DFT results

AlGeMn2 [P4/mmm] by DFT (LDA) => volume 12 Å³/atom
Cu2O2Se2Sr2Zn [I4/mmm] by MACE-MPA-0 (machine-learned potential) => volume 17 Å³/atom
BaYb2NiO5 [Immm], +0.75% uniaxial strain along [001] by hybrid DFT (HSE06) => volume 13 Å³/atom; vs expt.: unstrained BaYb2NiO5 (Immm): volume = 13.11 Å³/atom (diffraction)
alpha-tungsten(VI) oxide [P4/nmm] by DFT-PBEsol => volume 14 Å³/atom; vs expt.: volume = 13.83 Å³/atom (diffraction)
PbGe7 [P-4m2] by GFN1-xTB (tight binding) => volume 26 Å³/atom
intermetallic Ta2Ni3 [P4/nmm], (001) in-plane biaxial strain of -0.5% by DFT (r2SCAN) => volume 13 Å³/atom
AlAsIn4N4 [R3m], under uniaxial strain of +1.2% in the [0001] direction by PET-OMat-S (machine-learned potential) => volume 17 Å³/atom
C4H10Br2CuN10 [P-1], at p = 2 GPa by rVV10 => volume 10 Å³/atom; vs expt.: C4H10Br2CuN10 (P-1) at ambient pressure: volume = 11.06 Å³/atom (295 K, diffraction)
C10H6Se2 [P-1] by HSE06+D3 => volume 12 Å³/atom; vs expt.: volume = 12.25 Å³/atom (298 K, diffraction)
intermetallic FePt3Ni2 [P1], ordered P1 structure by EAM (force field) => volume 13 Å³/atom
C5FeO5 [C2/c], at p = 3 GPa by rVV10 => volume 13 Å³/atom; vs expt.: C5FeO5 (C2/c) at ambient pressure: volume = 16.01 Å³/atom (diffraction)
Mn3Co2IrSi6 [C2/m] by r2SCAN+rVV10 => volume 11 Å³/atom
SrSnO3 [P4/mbm] by DFT-PBEsol => volume 13 Å³/atom; vs expt.: SrSnO3 (Pnma): volume = 13.07 Å³/atom (diffraction)
Ca3Po4Sr [Pm-3m] by DFT-PBEsol => volume 35 Å³/atom
copper tin tungsten selenide (Cu6SnWSe8) [F-43m] by DFT-PBEsol => volume 22 Å³/atom
TaMoRh8 [Cmmm], +1% biaxial strain in the (001) plane by PET-OMat-S (machine-learned potential) => volume 15 Å³/atom
intermetallic Sc3Co2Al4 [P-6], NM calculation by DFT-PBEsol => volume 16 Å³/atom
C8H7BrS2 [P-1] by r2SCAN+D3(BJ)-ATM => volume 12 Å³/atom
intermetallic MnTaMoIr [P-43m] by DFT-PBEsol => volume 15 Å³/atom
CoIr3Ga4 [Im-3m] by DFT (r2SCAN) => volume 14 Å³/atom
Ba3Ge3Pb2SbSr3 [C2] by rev-vdW-DF2 => volume 36 Å³/atom
In2S2ScSi [C2/c] by DFT-PBEsol => volume 21 Å³/atom
Hf2W7 [P-3m1], -1% biaxial strain in the (0001) plane by DFT (r2SCAN) => volume 17 Å³/atom
tungsten zirconium sulfide (W3ZrS8) [P-6m2] by r2SCAN+D3(BJ) => volume 19 Å³/atom